{"formula": "SeSn", "sg": "R-3m", "case": "share: 35", "xc": "HSE06 with 35% exact exchange", "band gap by HSE06 with 35% exact exchange [eV]": 0.15, "measured": "SeSn (orthorhombic GeS type, Pnma): band gap 0.9 eV"}